Simulation summary

Crystal & Space group & Case & Theory & Result & experimental value \\
\hline
CuCa$_{2}$O$_{3}$ & Immm, #71 & - & hybrid DFT (HSE06) & calculated energy gap 0.0 eV & band gap 1.7 eV (electron spectroscopy) \\
Ni$_{7}$Fe$_{3}$ & C2/m, #12 & - & DFT (PBEsol) & v$_{t}$ (polycrystal) 3.411 km/s; Θ$_{D}$ (elastic) 515.1 K & - \\
NbCrMo$_{2}$N$_{4}$ & P$\bar{3}$m1, #164 & - & DFT (r2SCAN) & average DOS within approximately ±0.2 eV of the Fermi level 0.432 states/eV per atom; G$_{H}$ 225.7 GPa; VRH-averaged elastic modulus E 558.1 GPa; elastic stiffness coefficient c$_{11}$ 614.2 GPa; elastic stiffness coefficient c$_{12}$ 213.1 GPa; elastic stiffness coefficient c$_{13}$ 189.6 GPa & - \\
TiSiO$_{4}$ & F$\bar{4}$3m, #216 & - & rigid-ion Morse (force field) & polycrystalline longitudinal sound velocity 8.934 km/s; v$_{t}$ (polycrystal) 4.216 km/s; Θ$_{D}$ (elastic) 520.2 K & - \\
GaCr$_{2}$C MAX phase & P6$_{3}$/mmc, #194 & -3% biaxial strain in the (0001) plane & DFT (r2SCAN) & V/N 11 Å³ per atom & - \\
C10H3Br2Cl2IN2 & P1 & - & HSE06+D3 & calculated energy gap 4.2 eV & - \\
UNa$_{4}$O$_{5}$ & I4/m, #87 & - & r²SCAN0 & calculated energy gap 5.1 eV & - \\
Ga$_{2}$InSb$_{3}$ & Imm2, #44 & - & DFT (r2SCAN) & heat of formation -0.2 eV atom⁻¹ & - \\